Q: What does revPBE give for zinc-blende FeN (F-43m) (remark: doubtful)?
A: The V/N is 9.7 Å^3/atom.
As measured, it has a volume of 9.99 Å³/atom (diffraction).

Task: estimate the PBE result for layered LiRhO₂.
Answer: V/N 9.7 Å^3/atom